First-principles data

## chalcopyrite CuBS₂
DFT-r2SCAN results
shear modulus of elasticity: 69 GPa
Young's modulus: 175 GPa

## Bi2SeS2 (space group Pnma)
rev-vdW-DF2, from the elastic constants results
compressional wave speed in the polycrystal: 2.73 km s⁻¹
polycrystalline shear wave velocity vs: 1.56 km s⁻¹
ΘD (elastic): 168 K

## LaPd₂GeSb(102) slab (space group P4/nmm, #129)
DFT-r2SCAN results
electron work function: 4.16 eV

## YSi₂ (space group P6/mmm, #191)
DFT-r2SCAN results
magnetization M: 0.00 μ_B/atom

## double perovskite Sr₂CoTeO₆
r²SCAN+U results
site magnetic moment (max.): 2.61 μB
magnetization: 0.00 T
energetic preference for ferromagnetism over the lowest-lying alternative ordering: -13 meV per magnetic atom
lab value: ordered moment 2.15 μB (for Co, at 2.9 K, by neutron diffraction, on a powder)

## Li₃WO₄ (space group P2/c, #13)
DFT-r2SCAN results
average volume per atom: 8.9 Å3/atom

## Mg₄NiPd₃ (space group R3̄m, #166), non-spin-polarized
DFT-r2SCAN results
heat of formation: -0.55 eV atom⁻¹

## Hg₃ZnS₄ (space group P4̄3m, #215)
DFT-HSE06 results
calculated electronic band gap: 1.04 eV

## Nb₄VS₈ (space group P6₃/mmc, #194)
r²SCAN+rVV10 results
ρ_calc: 4.84 g/cm3
decomposition energy ΔEd (compound minus competing phases): -9 meV atom⁻¹
atomisation energy per atom: 5.75 eV atom⁻¹
Fermi-level density of states: 0.35 per eV per atom

## MnCo₅Ga₂ (space group P4/mmm, #123)
DFT-r2SCAN results
site magnetic moment (max.): 3.26 μB
magnetization: 1.29 T
abs(P(EF)): 4 %
energetic preference for ferromagnetism over the lowest-lying alternative ordering: 103 meV per magnetic atom

## L21 Co₂MnSn(110) slab
DFT-r2SCAN results
electron work function: 4.48 eV

## MgZnTe₂ (space group Pmn2₁, #31)
r²SCAN+rVV10 results
ρ_calc: 4.67 g/cm3
decomposition energy ΔEd (compound minus competing phases): 15 meV atom⁻¹
atomisation energy per atom: 2.89 eV atom⁻¹

## Ag₂BeSnTe₄ (space group I4̄, #82)
HSEsol results
calculated minimum direct band gap: 1.22 eV
ρ_calc: 6.07 g/cm3
decomposition energy ΔEd (compound minus competing phases): -7 meV atom⁻¹

## Pt2Sc2O7 (space group Fd-3m)
r²SCAN, Reuss's bound at 300 K results
Reuss bulk modulus KR at room temperature (r2SCAN): 217.1 GPa

## Ti₅RhSb₂(210) slab (space group I4/mcm, #140)
DFT-r2SCAN results
γ_surf: 1.45 J/m²

## FeB-type MnB
r²SCAN+rVV10 results
shear modulus of elasticity: 198 GPa
Young's modulus: 479 GPa